Simulation summary

ordered W$_{0.25}$Mo$_{0.75}$S$_{1.75}$Se$_{0.25}$ in Cm; GFN1-xTB (tight binding) (remark: doubtful: it relaxed to a cell whose proportions differ from the given one's by over 8%); theoretical maximum bandgap in the neighbourhood of the Fermi energy: 1.246 eV; theoretical gap between the highest occupied and lowest unoccupied levels: 1.246 eV
ordered Cd$_{0.5}$Hg$_{0.25}$Zn$_{0.25}$Te in Pm, V$_{\mathrm{Hg}}^{×}$ center, 32-site supercell; DFT-HSE06 (remark: doubtful: the moment doesn't fit the electron count, so bands are partly filled on this k-mesh); theoretical maximum bandgap in the neighbourhood of the Fermi energy: 1.114 eV; theoretical gap between the highest occupied and lowest unoccupied levels: 0.000 eV; total magnetic moment per cell: 1.25 Bohr magnetons; max. atomic spin moment m$_s$: 0.198 Bohr magnetons
barium hafnium titanium oxide (Ba$_3$HfTi$_2$O$_9$) in P-3m1; DFT-HSE06; theoretical maximum bandgap in the neighbourhood of the Fermi energy: 3.702 eV; theoretical gap between the highest occupied and lowest unoccupied levels: 3.702 eV
GaSe in P-6m2, Au substituting for Se (site 2 of 2), 1 in 16; HSE06+D3(BJ) (remark: doubtful); theoretical maximum bandgap in the neighbourhood of the Fermi energy: 0.557 eV; total magnetic moment per cell: 0.500 Bohr magnetons; max. atomic spin moment m$_s$: 0.065 Bohr magnetons; vs measured: undoped GaSe (P-6m2): band gap = 2.0 eV (300 K)